Calculated properties

When rock-salt CaTe (Fm-3m) is calculated with DFT (PBEsol), the unit-cell edge length a is 6.300 Å, the theoretical density is 4.455 g/cm^3 and the average nearest-neighbour interatomic distance is 3.150 Å. When CaTe (Fm-3m) is measured, a = 6.34 Å (rock-salt, 298 K) and the density is 4.33 g/cm³ (B1).
We ran DFT (PBE) on HgCuAgI4 (P222) and found that its unit-cell edge length a is 6.276 Å, its unit cell dimension b is 6.421 Å, its unit-cell edge length c is 6.537 Å, its theoretical density is 5.545 g/cm^3, its average nearest-neighbour interatomic distance is 2.703 Å and its min. Ag–1NN distance is 2.860 Å.
When Pt3Fe3TaSc (P-4m2) ((001)-plane biaxial strain: +1%) is calculated with DFT (PBE), the unit-cell edge length a is 3.886 Å, the unit-cell edge length c is 7.852 Å, the theoretical density is 13.70 g/cm^3, the average nearest-neighbour interatomic distance is 2.696 Å, the min. Sc–1NN distance is 2.748 Å and the longest Sc bond length in the first coordination shell is 2.861 Å.
When NiPt2Fe (Pmmm) (uniaxially strained by -1.2% along [001]) is calculated with DFT (PBEsol), the unit-cell edge length a is 2.677 Å, the unit cell dimension b is 3.664 Å, the unit-cell edge length c is 5.320 Å, the theoretical density is 16.06 g/cm^3, the average nearest-neighbour interatomic distance is 2.627 Å and the min. Fe–1NN distance is 2.635 Å. Experiment gives unstrained NiPt2Fe (ferronickelplatinum, P4/mmm) a density of 15.39 g/cm³.
We ran DFT (PBEsol) on TiTa2Al9 (Fmmm) (+1.5% biaxial strain in the (001) plane) and found that its unit-cell edge length a is 5.487 Å, its unit cell dimension b is 8.660 Å, its unit-cell edge length c is 16.15 Å, its theoretical density is 5.647 g/cm^3, its average nearest-neighbour interatomic distance is 2.686 Å and its min. Ti–1NN distance is 2.665 Å.
When Nb2Hf3N5 (R-3m) (3 GPa) is calculated with DFT (r2SCAN), the unit-cell edge length a is 3.147 Å, the unit-cell edge length c is 38.73 Å, the theoretical density is 11.87 g/cm^3, the average nearest-neighbour interatomic distance is 2.222 Å, the min. N–1NN distance is 2.202 Å and the longest N bond length in the first coordination shell is 2.247 Å.
When CoAgCaAs2 (I-4m2) ((110)-plane biaxial strain: -2.25%) is calculated with DFT (PBEsol) (remark: not the ground state), the unit-cell edge length a is 4.163 Å, the unit-cell edge length c is 10.34 Å, the theoretical density is 6.620 g/cm^3, the average nearest-neighbour interatomic distance is 2.601 Å, the min. As–1NN distance is 2.470 Å and the longest As bond length in the first coordination shell is 2.512 Å.
We ran DFT (PBE) on Ta2NbCo9 (P4/mmm) (at 5 GPa) and found that its unit-cell edge length a is 3.608 Å, its unit-cell edge length c is 10.82 Å, its theoretical density is 11.61 g/cm^3, its average nearest-neighbour interatomic distance is 2.550 Å, its min. Nb–1NN distance is 2.549 Å and its longest Nb bond length in the first coordination shell is 2.551 Å.
We ran PBE+D3(BJ) on PtSnSe4 (P-3m1) (uniaxially strained by +1.5% along [11-20]) and found that its unit-cell edge length a is 3.815 Å, its unit-cell edge length c is 10.64 Å, its theoretical density is 7.725 g/cm^3, its average nearest-neighbour interatomic distance is 2.628 Å, its min. Se–1NN distance is 2.532 Å and its longest Se bond length in the first coordination shell is 2.736 Å.
We ran DFT (r2SCAN) on lautite (CuAsS) (Pnma) (-0.5% biaxial strain in the (010) plane) and found that its unit-cell edge length a is 11.28 Å, its unit cell dimension b is 3.786 Å, its unit-cell edge length c is 5.382 Å, its theoretical density is 4.928 g/cm^3, its average nearest-neighbour interatomic distance is 2.265 Å and its min. S–1NN distance is 2.262 Å. In the lab, CuAsS (Pnma) shows a = 11.347, b = 3.753, c = 5.453 Å (298 K, diffraction, on the paper's own axes). In the lab, unstrained CuAsS (lautite, Pna21) shows a density of 4.9 g/cm³.
We ran PBE+D3(BJ) on Mo2WZrS8 (Pmm2) and found that its unit-cell edge length a is 3.228 Å, its unit cell dimension b is 11.99 Å, its unit-cell edge length c is 5.636 Å, its theoretical density is 5.508 g/cm^3, its average nearest-neighbour interatomic distance is 2.424 Å and its min. S–1NN distance is 2.404 Å.
We ran DFT (PBE) on LaNi3Ga2 (P-62m) and found that its unit-cell edge length a is 8.969 Å and its unit-cell edge length c is 4.151 Å.
When kotoite (Mg3B2O6) is calculated with DFT (PBEsol), the unit-cell edge length a is 4.503 Å, the unit cell dimension b is 5.378 Å, the unit-cell edge length c is 8.426 Å, the theoretical density is 3.101 g/cm^3, the average nearest-neighbour interatomic distance is 1.571 Å and the min. Mg–1NN distance is 2.044 Å. Experiment gives it a = 4.497, b = 5.398, c = 8.416 Å (diffraction, on the paper's own axes) and a density of 3.04 g/cm³ (kotoite, given as specific gravity).
We ran DFT (PBE) on Zr2TiO6 (Immm) and found that its unit-cell edge length a is 3.577 Å, its unit cell dimension b is 5.028 Å, its unit-cell edge length c is 10.60 Å, its theoretical density is 5.685 g/cm^3, its average nearest-neighbour interatomic distance is 2.137 Å and its min. Zr–1NN distance is 2.180 Å.
We ran DFT (PBEsol) on ordered Al0.5Ga0.5P0.25Sb0.75 (Amm2) (1.5 GPa) and found that its unit-cell edge length a is 4.188 Å, its unit cell dimension b is 8.380 Å, its unit-cell edge length c is 11.84 Å, its theoretical density is 4.713 g/cm^3, its average nearest-neighbour interatomic distance is 2.503 Å and its min. P–1NN distance is 2.409 Å.
We ran DFT (PBEsol) on Ni6Fe5Mn (P4/mmm) and found that its unit-cell edge length a is 2.459 Å, its unit-cell edge length c is 21.26 Å, its theoretical density is 8.866 g/cm^3, its average nearest-neighbour interatomic distance is 2.459 Å, its min. Mn–1NN distance is 2.459 Å and its longest Mn bond length in the first coordination shell is 2.467 Å.